DFT results

Compound  Symmetry  System  Method  Remark  Result  observed
Sr<sub>2</sub>Al<sub>3</sub>Ge  R-3m  at the lattice parameters of Sr<sub>2</sub>Al<sub>3</sub>Sn  HSE06  -  theoretical electronic band gap 0.00 eV  -
ZrSSe  Pnma  -  DD-RSH-CAM  -  theoretical lowest direct bandgap 1.478 eV  -
LaPt<sub>2</sub>Ag<sub>3</sub>  P6/mmm  -  OFR2  -  DOS within ~0.2 eV of E<sub>F</sub> 0.262 states/eV per atom  -
Mg<sub>5</sub>O<sub>2</sub>Te<sub>3</sub>  I-4m2  -  rMS-RPBEl  -  electron effective mass 0.23 m₀  -
MgHg<sub>2</sub>ZnSe<sub>4</sub>  R3m  at the lattice parameters of MgHg<sub>2</sub>ZnS<sub>4</sub>  TASK  -  theoretical electronic band gap 1.38 eV  -
Sc<sub>2</sub>AlN<sub>3</sub>  Immm  P = 2.5 GPa  PBEsol  -  atomic volume 10.2 Å³ per atom  -
CuSnAs  P6<sub>3</sub>mc  -  LAK  -  DOS within ~0.2 eV of E<sub>F</sub> 0.328 states/eV per atom  -
Ta<sub>2</sub>Pd  I4/mmm  -  r2SCAN  -  density 15.46 g/cm³; mean NN distance 2.814 Å; a-axis lattice constant 2.814 Å; lattice constant c 12.70 Å; mean distance between the palladium site and the 12 closest atoms 2.846 Å  -
B2 NiMn  -  -  LAK  -  magnetic moment per atom 2.47 μB/atom  -
K<sub>2</sub>Be<sub>2</sub>PAs  P-6m2  -  PBEsol  -  Θ<sub>D</sub> (elastic) 428.5 K  -
TiTa<sub>2</sub>W<sub>3</sub>  P-3m1  -  r2SCAN+SOC  -  enthalpy of formation -0.03 eV atom⁻¹  -
wolframite indium tantalate  -  -  PBEsol  -  compression modulus 181 GPa  bulk modulus = 179 GPa (wolframite)
Cs<sub>4</sub>PdPtH<sub>4</sub>  Cmmm  -  HSE06  doubtful: it includes the strain energy of another functional's geometry  enthalpy of formation -0.34 eV atom⁻¹  -
Ag<sub>2</sub>CdGeS<sub>4</sub>  I-4  -  HSE06  -  theoretical electronic band gap 1.94 eV  Ag2CdGeS4 (orthorhombic): band gap = 2.32 eV
LiAgGa2S4  I-4  -  TASK  -  electron effective mass 0.34 m₀  -
cobalt diantimonide (CoSb<sub>2</sub>)  I4/mcm  -  AM05  -  min. optical phonon freq. at Γ (imag. as negative) 76.34 cm-1  -
HfZrSn<sub>2</sub>Se<sub>8</sub>  P-1  -  HSE06+D3(BJ)  -  atomic volume 24.5 Å³ per atom  -
CaBiS<sub>2</sub>Br  C2/m  -  r2SCAN+D3(BJ)  -  harmonic average of the effective mass of holes over crystal directions 2.440 m₀  -
SiGe<sub>7</sub>  P-4m2  uniaxially strained by -3% along [110], zero transverse strain  HSE06  -  mean NN distance 2.417 Å; shortest Ge–X distance (X in the first shell) 2.396 Å; longest Ge–X distance (X = first-shell neighbor) 2.434 Å  -
MgZnSn  P6<sub>3</sub>/mmc  -  r2SCAN  -  theoretical electronic band gap 0.00 eV  -
HfTiNiW<sub>3</sub>  R3m  -  LDA  doubtful: it includes the strain energy of another functional's geometry  mixing energy relative to HfTiNi<sub>4</sub> and HfTiW<sub>4</sub> in the F-43m structure 110.5 meV per atom  -
BaAu<sub>2</sub>SnO<sub>2</sub>Se<sub>2</sub>  C2  -  MACE-MPA-0 (machine-learned potential)  doubtful: it relaxed to a cell whose proportions differ from the given one's by over 8%  enthalpy of formation -0.99 eV atom⁻¹  -
GeGa<sub>2</sub>O<sub>4</sub>  Ama2  -1% biaxial strain parallel to (010)  r2SCAN  without LO-TO splitting  highest-frequency Γ mode without LO–TO splitting 871 cm-1  -
Zn<sub>3</sub>SiAl  P6<sub>3</sub>mc  at the lattice parameters of Zn<sub>3</sub>GaAl  HSE06  doubtful: the k-mesh, or the interpolation on it, may be too coarse  DOS within ~0.2 eV of E<sub>F</sub> 0.336 states/eV per atom  -
Ba<sub>3</sub>Sb<sub>2</sub>O<sub>8</sub>  R-3m  -  r2SCAN+D3(BJ)  -  atomic volume 17.3 Å³ per atom  -
NaScO<sub>2</sub>  P6<sub>3</sub>/mmc  -  vdW-DF-cx  -  atomic volume 11.9 Å³ per atom  NaScO2 (R-3m): volume = 11.77 Å³/atom (diffraction)
SrMg4Ge3  P4/mmm  -  PBEsol  without LO-TO splitting  highest-frequency Γ mode without LO–TO splitting 290 cm-1  -
Cu<sub>2</sub>CdGeSeTe<sub>3</sub>  Cm  under biaxial strain of +1.5% in the (001) plane, other dimensions fixed  r2SCAN  -  min. optical phonon freq. at Γ (imag. as negative) 47.02 cm-1  -
Sr<sub>2</sub>SnI<sub>6</sub>  C2/m  -  optB86b-vdW  -  theoretical lowest direct bandgap 2.510 eV  -
zirconium monosilicide (ZrSi)  Pm-3m  -  PBEsol  -  atomic volume 17.7 Å³ per atom  ZrSi (Cmcm): volume = 17.49 Å³/atom (diffraction)
NaCu<sub>3</sub>O<sub>2</sub>  P2  -  PBEsol  -  theoretical electronic band gap 1.03 eV  -
In<sub>3</sub>AlAs<sub>2</sub>Sb<sub>2</sub>  P3m1  -  r2SCAN  -  min. optical phonon freq. at Γ (imag. as negative) 28.75 cm-1  -